Computed values

ZnMgSSe (space group P3m1, No. 156); GGA-PBEsol; calculated smallest direct gap 1.848 eV
Sn2ZnCdO6 (space group R3, No. 146), -2.25% biaxial strain in the (10-10) plane; GGA-PBEsol; calculated smallest direct gap 1.290 eV
ZrSi2O6 (space group C222), +1.5% biaxial strain in the (001) plane; PBE0@PBE; calculated smallest direct gap 7.708 eV
SbVC2, two-dimensional structure, +2.4% biaxial strain in its plane; HSE; calculated smallest direct gap 1.725 eV
La2GeCl2 (space group R-3m, No. 166); HSE; calculated smallest direct gap 0.784 eV
Al4GaIn2P7 (space group Imm2, No. 44); LAK; calculated smallest direct gap 2.069 eV
Zn3MgO4 (space group Pmm2, No. 25); HSE06@PBE; calculated smallest direct gap 2.897 eV [observed: Mg0.25Zn0.75O (alloy, wurtzite, P63mc): band gap = 3.8 eV (film, 300 K, optical absorption)]
NbBa2ScO6 (space group P4/mmm, No. 123), +1.6% biaxial strain in the (001) plane; B3LYP; calculated smallest direct gap 2.221 eV
LaLuAl2O6 (space group I-42m); PBE0@PBE; calculated smallest direct gap 6.330 eV
Cd2SeTe (space group R3m, No. 160), +2% biaxial strain in the (0001) plane, other dimensions held; PBE+D3(BJ); calculated smallest direct gap 0.168 eV
Cu2GaAlO4 (space group P-3m1), +3.6% biaxial strain in the (10-10) plane, other dimensions held; optB86b-vdW; calculated smallest direct gap 1.739 eV
MoWS4, two-dimensional structure, +3% uniaxial strain in its plane, at right angles to a shortest lattice vector, other dimensions held; HSE03; calculated smallest direct gap 2.001 eV